Calculated properties

formula & symmetry & system & lab value & method & remark & ω$_{max}$(Γ) [cm^-1] \\
\hline
Sc2BC2 & I4/mmm & - & - & LDA & without LO-TO splitting & 1343 \\
PbMn$_{2}$SeTe$_{2}$ & P3m1, No. 156 & - & - & SevenNet-0 (machine-learned potential) & not the ground state; without LO-TO splitting & 194 \\
tin manganese chromium oxide SnMnCrO$_{6}$ & P312, No. 149 & - & - & MACE-MPA-0 (machine-learned potential) & without LO-TO splitting & 642 \\
ordered Zn$_{0.25}$Cd$_{0.75}$Te & Pm$\bar{3}$m, No. 221 & - & - & PBEsol & without LO-TO splitting & 137 \\
NiGeO$_{3}$ & Cmcm, No. 63 & - & - & rigid-ion Morse (force field) & without LO-TO splitting & 858 \\
La-Ga compound LaGa$_{2}$ & P6/mmm, No. 191 & +2% strain applied along the [1$\bar{1}$00] axis & - & HSE06 & without LO-TO splitting & 245 \\
KCoSe2 & C2/c & - & - & PET-OMat-S (machine-learned potential) & not the ground state; without LO-TO splitting & 298 \\
C$_{8}$H$_{6}$N$_{2}$S$_{6}$ & P2$_{1}$/c, No. 14 & - & - & rVV10 & without LO-TO splitting & 3076 \\
Ag-Cu-Mg-Zn compound AgCu$_{4}$Mg$_{3}$Zn & Fmm2, No. 42 & - & - & PET-MAD-S 1.6 (machine-learned potential) & without LO-TO splitting & 348 \\
indium gallium aluminum phosphide InGa$_{2}$Al$_{3}$P$_{6}$ & P3m1, No. 156 & - & - & PET-OMat-S (machine-learned potential) & without LO-TO splitting & 453 \\
lead cadmium tin sulfide PbCdSnS$_{3}$ & Imm2, No. 44 & - & - & PET-OMat-S (machine-learned potential) & without LO-TO splitting & 215 \\
Sr2Ni3ZnGe4 & P-4m2 & - & - & PBEsol & without LO-TO splitting & 241 \\
niobium cobalt germanide NbCo$_{4}$Ge$_{3}$ & I4/mmm, No. 139 & - & - & PBEsol & without LO-TO splitting & 268 \\
scandium bismuth nitride Sc$_{3}$BiN & Pm$\bar{3}$m, No. 221 & - & - & PET-OMat-S (machine-learned potential) & without LO-TO splitting & 419 \\
SrAlGeH & P3m1, No. 156 & - & highest zone-centre phonon 1220 cm⁻¹ (powder, FT-IR absorption in a KBr pellet) & rev-vdW-DF2 & without LO-TO splitting & 1208 \\
double perovskite UMgBa$_{2}$O$_{6}$ & - & - & highest zone-centre phonon 753 cm⁻¹ (powder, Raman) & r2SCAN & without LO-TO splitting & 751 \\
Sn$_{3}$Cd$_{3}$SSe$_{5}$ & P3m1, No. 156 & - & - & PET-OMat-S (machine-learned potential) & without LO-TO splitting & 187 \\
Hf3RhMn2Al3 & P-62m & - & - & MACE-MPA-0 (machine-learned potential) & doubtful: it relaxed to a cell whose proportions differ from the given one's by over 8%; without LO-TO splitting & 304 \\
HfPo & F$\bar{4}$3m, No. 216 & - & - & PET-MAD-S 1.6 (machine-learned potential) & without LO-TO splitting & 144 \\
ordered Sn$_{0.25}$Ge$_{0.75}$Te & Pmmm, No. 47 & - & - & PET-OMAD-S (machine-learned potential) & without LO-TO splitting & 137 \\
palladium phosphide Pd$_{2}$P & Cmc2$_{1}$, No. 36 & - & - & PBEsol & without LO-TO splitting & 394 \\
ordered Ga$_{0.8}$Al$_{0.2}$As & I$\bar{4}$, No. 82 & +1.5% biaxial strain in (001), no Poisson relaxation & - & GFN1-xTB (tight binding) & without LO-TO splitting & 300 \\
Mg2LaSbO6 & R3 & - & - & PBEsol & without LO-TO splitting & 653 \\
Ag$_{2}$FeCuBi$_{2}$O$_{8}$ & P$\bar{4}$, No. 81 & - & - & PBEsol & without LO-TO splitting & 577 \\
W-Cr-Mn compound W$_{2}$CrMn & Fm$\bar{3}$m, No. 225 & - & - & HSE06 & without LO-TO splitting & 337 \\
CBrN & R3m, No. 160 & - & CBrN (Pmmn): highest zone-centre phonon 2190 cm⁻¹ (polycrystal, 78 K, Raman) & rVV10 & without LO-TO splitting & 2158 \\
Hf3NiC & Cmcm & - & - & PBEsol & without LO-TO splitting & 574 \\
MgPbSSe & R3m, No. 160 & +2.4% strain applied along the [0001] axis & - & PBEsol & without LO-TO splitting & 231 \\
Ti-Fe compound Ti$_{4}$Fe & I4/m, No. 87 & - & - & SevenNet-0 (machine-learned potential) & without LO-TO splitting & 198 \\
Au-Pb compound Au$_{2}$Pb & Fd$\bar{3}$m, No. 227 & under biaxial strain of -1.5% in the (001) plane & - & r2SCAN & without LO-TO splitting & 179 \\
Nb2Ru3IrCo2 & Pmm2 & - & - & SevenNet-0 (machine-learned potential) & without LO-TO splitting & 189 \\
Mn-Ni compound MnNi$_{2}$ & Cm, No. 8 & - & - & SevenNet-0 (machine-learned potential) & without LO-TO splitting & 267 \\